DFT results

According to SevenNet-l3i5 (machine-learned potential), AgCuBr6 (P312) (remark: doubtful: it relaxed to a cell whose proportions differ from the given one's by over 8%) has a volume per atom of 27 Å³/atom. At the HSE level, ordered ZnSe0.25Te0.75 (P4/mmm) shows a volume per atom of 23 Å³/atom. According to HSE, Ge2PtS2Te (P3m1) has a volume per atom of 20 Å³/atom. At the HSE level, Ca8CoPt (Fm-3m) shows a volume per atom of 35 Å³/atom. At the PET-OMAD-S (machine-learned potential) level, Sc2PdRh (P4/mmm) shows a volume per atom of 17 Å³/atom. According to r²SCAN, Na2VI3F (Immm) has a volume per atom of 29 Å³/atom. According to DFT-LDA, Ti2Te (P6_3/mmc) has a volume per atom of 19 Å³/atom. At the CHGNet 0.3.0 (machine-learned potential) level, zinc-blende boron phosphide (under uniaxial strain of -1% in the [110] direction) shows a volume per atom of 12 Å³/atom. As measured, unstrained BP (F-43m) has a volume of 11.68 Å³/atom (diffraction).